Simulation summary

- BaCaTi2O6 in P4/mmm, +2.4% biaxial strain in the (110) plane: rigid-ion Morse (force field) strain energy per atom 14.46 meV atom⁻¹, mean in-plane stress σ∥ (positive = tensile) 7.686 GPa
- lanthanum tantalate (LaTaO4) in P2/c, ε_[001] = -0.5%, uniaxial: DFT-r2SCAN (remark: without LO-TO splitting) highest optical phonon frequency at Γ 793 cm⁻¹; vs measured: unstrained LaTaO4 (P21/c): highest zone-centre phonon 832 cm⁻¹ (polycrystal, 97.5% dense, infrared reflectivity fit)
- ordered Sn0.125Si0.375Ge0.5 in Cm, +1.5% (100) biaxial strain: GFN1-xTB (tight binding) density of states within about 0.2 eV of the Fermi energy 0.065 states/eV per atom
- PtCo3SiGe3 in Pm: DFT-PBE average nearest-neighbor distance at the 10-coordinate Co site 2.588 angstrom